Simulation summary

DFT (r2SCAN) predicts that ScF₃ (scandium(III) fluoride) [Pm3̄m] has a calculated band gap of 7.0 eV. HSE06@PBE gives Cd₃STe₂ [I4̄m2] a calculated band gap of 1.3 eV. HSE06@PBE gives antifluorite dilithium oxide (+2.4% biaxial strain in the (111) plane, other dimensions held) a calculated band gap of 6.5 eV. Experiment gives unstrained Li2O (Fm-3m) a band gap of 8.0 eV (single crystal). HSE06@PBE predicts that tetragonal rutile tin(IV) oxide has a calculated band gap of 2.7 eV. Experiment gives it a band gap of 3.5 eV (n-type electrode). DFT (r2SCAN) gives ScCu [Pm3̄m] (on the lattice of YCu) a calculated band gap of 0.0 eV. When unstrained ScCu (CsCl type, Pm-3m) is measured, the band gap is 0 eV (a metal, no gap). PBEsol0 gives TiPtSn [F4̄3m] (on the lattice of TiPtGe) a calculated band gap of 2.5 eV. DFT (PBEsol) predicts that LaZn [Pm3̄m] has a calculated band gap of 0.0 eV. When it is measured, the band gap is 0 eV (B2, a metal, no gap). PBE+D3(BJ) predicts that CdCl₂ (cadmium dichloride) [R3̄m] (+0.8% uniaxial strain along [11-20]) has a calculated band gap of 3.4 eV. As measured, unstrained CdCl2 (R-3m) has a band gap of 6.4 eV (single crystal, near-normal-incidence reflectance). GFN1-xTB (tight binding) gives CuBr (copper monobromide) [P6₃mc] a calculated band gap of 2.2 eV. In experiments on CuBr (zinc blende, F-43m), the band gap is 3.05 eV (298 K). DFT (PBEsol) gives wurtzite InN [P63mc] (+1.2% biaxial strain in the (0001) plane) (remark: doubtful: the gap is so narrow that the bands may be crossed or inverted) a calculated band gap of 0.0 eV. Measurements on unstrained InN (P63mc) find a band gap of 0.67 eV. HSE06@PBE predicts that InGaN₂ [P4̄m2] (+2.4% uniaxial strain along [001]) has a calculated band gap of 1.3 eV. Experimentally, In0.5Ga0.5N (alloy, wurtzite, P63mc) has a band gap of 1.75 eV (film, 295 K, optical absorption). DFT (r2SCAN) gives zircon-type yttrium vanadate a calculated band gap of 3.3 eV. Measurements on it find a band gap of 3.8 eV. DFT (r2SCAN) predicts that ZrB₂ (zirconium boride) [P6/mmm] (on the lattice of TiB2) has a calculated band gap of 0.0 eV. PBE+D3 predicts that 2H-SnS2 [P-3m1] has a calculated band gap of 1.1 eV. In the lab, it shows a band gap of 2.1 eV (n-type). HSE06@PBE predicts that BN [Fmm2] (+1.5% biaxial strain in the (010) plane) has a calculated band gap of 4.5 eV. Experimentally, unstrained BN (h-BN, P63/mmc) has a band gap of 5.9 eV (approximate). DFT (r2SCAN) gives fcc titanium a calculated band gap of 0.0 eV. When Ti (hexagonal) is measured, the band gap is 0 eV (a metal, no gap). DFT (PBE) gives cubic gallium monophosphide a calculated band gap of 1.6 eV. Measurements on it find a band gap of 2.35 eV (sphalerite, 298 K). hybrid DFT (HSE06) gives Cd3Se2Te [P-3m1] a calculated band gap of 0.0 eV. HSE06@PBE predicts that CuAu-ordered GaAlN₂ (-0.5% biaxial strain in the (001) plane) has a calculated band gap of 4.2 eV. HSE06@PBE gives rock-salt SrO [Fm-3m] a calculated band gap of 5.0 eV. Measurements on it find a band gap of 5.7 eV. GW (G₀W₀@PBE) gives CdZn₂S₃ [P3m1] a calculated band gap of 2.5 eV. DFT (PBEsol) gives antifluorite sodium monoxide a calculated band gap of 1.9 eV. DFT (PBEsol) predicts that MgZnO₂ [P4̄m2] (-0.8% biaxial strain in the (100) plane) has a calculated band gap of 1.9 eV. In the lab, Mg0.5Zn0.5O (alloy) shows a band gap of 4.5 eV (film, metastable solid solution). GW (G₀W₀@PBEsol) predicts that cubic boron monoarsenide (+2.4% biaxial strain in the (111) plane, other dimensions held) has a calculated band gap of 1.7 eV. Experiment gives unstrained BAs (F-43m) a band gap of 1.8 eV (approximate value). DFT (PBE) predicts that NiSi₂ (nickel disilicide) [Fm3̄m] (at 20 GPa) has a calculated band gap of 0.0 eV. HSE06@PBE gives MgAl₂GeN₄ [I4̄] (on the lattice of MgGa2GeN4) a calculated band gap of 4.0 eV. DFT (LDA) predicts that cubic tripotassium bismuthide [Fm3̄m] (at 1.5 GPa) has a calculated band gap of 0.7 eV. GW (G₀W₀@PBE) predicts that MgCdS₂ [P3m1] has a calculated band gap of 3.2 eV. HSE06@PBE predicts that stishovite (silicon(IV) oxide) (at 16 GPa) has a calculated band gap of 8.4 eV. Experimentally, SiO2 (P42/mnm) at ambient pressure has an optical gap of 8.75 eV (single crystal, 290 K, optical absorption threshold). revPBE gives SrGaSnH [P3m1] (on the lattice of SrGaGeH) (remark: doubtful: the gap is so narrow that the bands may be crossed or inverted) a calculated band gap of 0.1 eV. PBE+D3(BJ) gives MgHgS₂ [P4̄m2] (-1% uniaxial strain along [001]) a calculated band gap of 1.1 eV. HSE06+D3(BJ) gives wurtzite AlN [P63mc] (at 4.5 GPa) a calculated band gap of 5.7 eV. Experiment gives AlN (hexagonal, P63mc) at ambient pressure a band gap of 5.9 eV (293 K).